Calculated properties

crystal, space group, case, experiment, functional, remark, result
orthorhombic LaPd₃Ge, "Imma, orthorhombic", -, -, DFT-PBEsol, -, unit-cell parameter a 5.439 Å; b 8.573 Å; c lattice constant 8.337 Å; crystallographic density Dx 9.069 g cm⁻³; average nearest-neighbor distance 2.609 Å; average bond length from Ge to its 6 closest atoms 2.493 Å
beta′-MoO3, P21/c, "Ru substituting for Mo (site 2 of 2), 1 in 8", -, DFT-r2SCAN, -, unit-cell parameter a 7.233 Å; b 7.492 Å; c lattice constant 10.75 Å; average distance from the impurity site to the 4 nearest atoms 1.833 Å; relative change in volume per atom -2.311 %
orthorhombic Ti₂Rh₅Si, "Pbam, orthorhombic", "Ta_Ti, 12.5% Ta-doped", -, DFT-r2SCAN, -, unit-cell parameter a 5.366 Å; b 10.46 Å; c lattice constant 3.923 Å; average distance from the impurity site to the 12 nearest atoms 2.725 Å; relative change in volume per atom 0.639 %
orthorhombic SrPtSn₃, "Fmm2, orthorhombic", -, -, DFT-r2SCAN, -, unit-cell parameter a 6.872 Å; b 6.884 Å; c lattice constant 11.12 Å; crystallographic density Dx 8.068 g cm⁻³; average nearest-neighbor distance 2.824 Å; average bond length from Sr to its 17 closest atoms 3.704 Å
2H-MoS2, P63/mmc, "Ga substituting for Mo, 1 in 8", -, r2SCAN+rVV10, -, unit-cell parameter a 3.218 Å; c lattice constant 12.26 Å; average distance from the impurity site to the 6 nearest atoms 2.439 Å; relative change in volume per atom 1.390 %
RhNi5Cu6, P2/m, -, -, DFT-PBEsol, -, unit-cell parameter a 4.367 Å; b 4.982 Å; c lattice constant 6.134 Å; crystallographic density Dx 9.677 g cm⁻³; average nearest-neighbor distance 2.462 Å; conventional unit-cell parameter β 91.08 deg
KB3H8, P21/m, -, "a = 5.573, b = 8.128, c = 5.323 Å (221 K, synchrotron powder X-ray diffraction, on the paper's own axes)", DFT-HSE06, -, unit-cell parameter a 5.294 Å; b 8.152 Å; c lattice constant 5.724 Å
rhombohedral Ba₂LaTaO₆, "R3̄, rhombohedral", "Fe_Ta, site fraction 1/4", -, DFT-r2SCAN, -, unit-cell parameter a 6.094 Å; c lattice constant 14.77 Å; average distance from the impurity site to the 6 nearest atoms 1.892 Å; relative change in volume per atom -2.264 %
orthorhombic Ta₉VGe₆, "Amm2, orthorhombic", -, -, DFT-r2SCAN, -, unit-cell parameter a 5.260 Å; b 13.13 Å; c lattice constant 7.661 Å
tetragonal Cs₂ZnF₅, "P4/mmm, tetragonal", -, -, DFT-r2SCAN, -, unit-cell parameter a 6.423 Å; c lattice constant 4.138 Å
monoclinic KBPO₄F, "Cc, monoclinic", "Ga_B, site fraction 1/6", -, DFT-HSE06, -, unit-cell parameter a 4.407 Å; b 8.063 Å; c lattice constant 12.45 Å; average distance from the impurity site to the 4 nearest atoms 1.797 Å; relative change in volume per atom 4.323 %
monoclinic W₃Mo₂S₅Se₅, "Cm, monoclinic", -, -, r2SCAN+D3(BJ), -, unit-cell parameter a 12.89 Å; b 3.235 Å; c lattice constant 14.56 Å; crystallographic density Dx 7.465 g cm⁻³; average nearest-neighbor distance 2.439 Å; conventional unit-cell parameter β 108.0 deg
NdCu2In, Fm-3m, -, a = 6.736 Å (diffraction), DFT-PBEsol, -, unit-cell parameter a 6.650 Å; crystallographic density Dx 8.722 g cm⁻³; average nearest-neighbor distance 2.880 Å; smallest interatomic separation 2.880 Å
CaPd3S4, Pm-3n, "Se substituting for S, 1 in 16", -, DFT-r2SCAN, -, unit-cell parameter a 6.683 Å; average distance from the impurity site to the 3 nearest atoms 2.436 Å; relative change in volume per atom 0.967 %
tetragonal PdNiGe, "P4/nmm, tetragonal", -, "a = 3.595, c = 6.272 Å (PbFCl type, X-ray diffraction)", DFT-r2SCAN, -, unit-cell parameter a 3.610 Å; c lattice constant 6.214 Å
orthorhombic Ti₂BrI₅, "Amm2, orthorhombic", -, -, r2SCAN+D3(BJ), doubtful: the cell's symmetry or starting geometry may have kept it from a lower structure, unit-cell parameter a 6.605 Å